Simulation summary

Calculations on Pb2SbPO6 (space group Pmm2) with GGA-PBEsol yield an atomic volume of 15 Å³/atom. Calculations on a sheet of ScSbSe2Te (+0.5% biaxial strain in its plane) with HSEsol (remark: doubtful) yield an electron affinity of 4.9 eV. With GGA-PBEsol, we obtain for TiZrSr2O6 (space group P4/mmm) an atomic volume of 13 Å³/atom. Calculations on PtMnK4F12 (space group R-3m) with PET-OMat-S (machine-learned potential) yield a lowest optical phonon frequency at Γ (imaginary shown as negative) of -35.42 cm^-1. Calculations on GaAlCo2Ag2O6 (space group Pmm2) (biaxial ε∥ = +2.4%, (001) plane) with GGA-PBE (remark: not the ground state) yield a density of states within about 0.4 eV of the Fermi energy of 0.442 states/eV per atom, a spin polarisation near the Fermi level of -89.30 %, a maximum local spin moment of 2.398 μB, a strain-induced change in total energy of 7.013 meV per atom and an average of the two in-plane principal stresses (tension taken as positive) of 3.499 GPa. With GGA-PBEsol, we obtain for Ni3Sb (space group Pm-3m) an elastic constant C44 of 76.83 GPa, a VRH Poisson's ratio of 0.336, a vL (polycrystal) of 5.365 km/s, a vt (polycrystal) of 2.666 km/s and an elastic-constant Debye temperature TD of 384.1 K. With r²SCAN, we obtain for NiPt2Fe (space group P4/mmm) a total magnetic moment per atom of 1.2 Bohr magnetons per atom. Calculations on CuSe (space group Fm-3m) with PET-OMAD-S (machine-learned potential) (remark: doubtful: it includes the strain energy of another functional's geometry) yield a formation energy from the elements of -0.1 eV/atom. In experiments on CuSe (P63/mmc), the formation enthalpy is -39.6 kJ/mol (at 298 K, by calorimetry). With GGA-PBE, we obtain for MnNiP (space group P-62m) a formation energy from the elements of -0.6 eV/atom. Calculations on Ti2CaBaO6 (space group P4/mmm) (under uniaxial strain of +0.5% in the [110] direction) with r²SCAN yield a lattice constant a of 3.938 Å, a unit cell dimension c of 7.838 Å, a calculated density of 5.042 g/cm^3, a mean nearest-neighbor separation of 2.107 Å, a shortest center-to-vertex distance in the Ba coordination polyhedron of 2.776 Å and a distance from barium to the furthest atom in its first coordination sphere of 2.855 Å. With GGA-PBE, we obtain for fluorite TiO2 (space group Fm-3m) a K0 of 251 GPa. Experiment gives TiO2 (rutile, P42/mnm) a bulk modulus of 215.5 GPa (adiabatic, ultrasonic). With AM05, we obtain for NbW4 (space group R-3m) a calculated band-gap energy of 0.0 eV. With HSE06@PBE, we obtain for La2MgS4 (space group Fd-3m) a calculated band-gap energy of 2.6 eV. With PET-OMat-S (machine-learned potential), we obtain for ZrHfCo4Si4 (space group C2/m) (+1.5% axial strain along [001] at fixed cross-section) a strain-induced change in total energy of 2.615 meV per atom and a stress along the uniaxial loading direction (positive for tension) of 4.151 GPa. Calculations on CoAl (space group P213) (-0.5% uniaxial strain along [001]) with GGA-PBEsol yield a density of states within about 0.2 eV of the Fermi energy of 0.772 states/eV per atom, a strain-induced change in total energy of 0.246 meV per atom and a stress along the uniaxial loading direction (positive for tension) of -1.299 GPa. With GGA-PBEsol, we obtain for Ti2TaNb2N5 (space group C2/m) a shortest center-to-vertex distance in the Ti coordination polyhedron of 2.109 Å and a distance from titanium to the furthest atom in its first coordination sphere of 2.149 Å. With GGA-PBEsol, we obtain for HfBaSe2 (space group R3m) a density of states within about 0.2 eV of the Fermi energy of 0.893 states/eV per atom and an average vF of 2.029 10⁵ m/s. Calculations on zinc-blende Sn0.5Ge0.5 with r²SCAN yield an atomic volume of 29 Å³/atom. With WC, we obtain for TiGeO4 (space group F-43m) (at 4.5 GPa) an atomic volume of 22 Å³/atom. Calculations on B4 MgO (+2% biaxial strain in (10-10), no Poisson relaxation) with rigid-ion Morse (force field) (remark: without LO-TO splitting) yield a highest-frequency Γ mode without LO–TO splitting of 589 cm^-1. As measured, unstrained MgO (rocksalt, Fm-3m) has a highest zone-centre phonon of 401 cm⁻¹ (powder, IR absorption). With GGA-PBEsol, we obtain for a two-dimensional crystal of TaS2 a lowest optical phonon frequency at Γ (imaginary shown as negative) of 226.5 cm^-1. With optB88-vdW, we obtain for Ni5PtFeMn (space group P4/mmm) (biaxial ε∥ = -3%, (100) plane) a total magnetic moment per atom of 1.2 Bohr magnetons per atom. With GGA-PBE, we obtain for ZrZn4P2As2 (space group P4/mmm) (biaxial ε∥ = -1%, (001) plane) a density of states within about 0.2 eV of the Fermi energy of 0.185 states/eV per atom. Calculations on CdGeSb2Te5 (space group P3m1) (biaxial ε∥ = +1%, (0001) plane) with LDA yield a calculated band-gap energy of 0.3 eV. With revPBE, we obtain for rhombohedral FeF3 (space group R-3c) (remark: not the ground state) a maximum local spin moment of 4.204 μB. In the lab, FeF3 (R-3c) shows an ordered moment of 4.45 μB (rhombohedral, for Fe, neutron diffraction). With rev-vdW-DF2, we obtain for TiMoSe3Te (space group P2_1/m) (under uniaxial strain of +1% in the [100] direction) a density of states within about 0.4 eV of the Fermi energy of 0.356 states/eV per atom, a strain-induced change in total energy of 0.824 meV per atom and a stress along the uniaxial loading direction (positive for tension) of 1.143 GPa. Calculations on ordered TiGa0.5Al0.5 (space group Cmmm) (biaxial ε∥ = +0.75%, (100) plane) with PET-OMat-S (machine-learned potential) yield an atomic volume of 16 Å³/atom. With LDA, we obtain for CuCdO2 (space group P3m1) an atomic volume of 13 Å³/atom. Calculations on B2 MnNi (at 20 GPa) with GGA-PBEsol yield a density of states within about 0.2 eV of the Fermi energy of 0.884 states/eV per atom, an average vF of 3.271 10⁵ m/s, a spin polarisation near the Fermi level of -44.30 %, a maximum local spin moment of 3.290 μB, a direction-averaged ωp of 5.896 eV and a free-carrier plasma energy in the ab plane of 5.747 eV. Calculations on MnTe (space group P63/mmc) (+2.4% biaxial strain in the (0001) plane) with LDA yield a lattice constant a of 4.052 Å, a unit cell dimension c of 5.027 Å, a calculated density of 8.482 g/cm^3, a mean nearest-neighbor separation of 2.584 Å, a shortest center-to-vertex distance in the Mn coordination polyhedron of 2.513 Å and a distance from manganese to the furthest atom in its first coordination sphere of 2.656 Å. In the lab, unstrained MnTe (hexagonal, P63/mmc) shows a density of 6 g/cm³ (298 K). With r²SCAN, we obtain for cubic perovskite KNiF3 (space group Pm-3m) (+1.5% biaxial strain in the (001) plane) a highest Gamma-point phonon wavenumber of the calculated cell of 521.6 cm^-1, a maximum local spin moment of 1.681 μB, a strain-induced change in total energy of 3.284 meV per atom and an average of the two in-plane principal stresses (tension taken as positive) of 2.649 GPa. In the lab, unstrained KNiF3 (perovskite, Pm-3m) shows an ordered moment of 1.9 μB (for Ni, neutron diffraction). With PBE+D3(BJ), we obtain for PbLa3 (space group Pm-3m) a density of states within about 0.2 eV of the Fermi energy of 1.327 states/eV per atom, a G_VRH of 24.58 GPa, a polycrystalline Young's modulus (Hill) of 62.35 GPa, an elastic constant C11 of 66.83 GPa, an elastic constant C12 of 33.84 GPa and an elastic constant C44 of 32.12 GPa.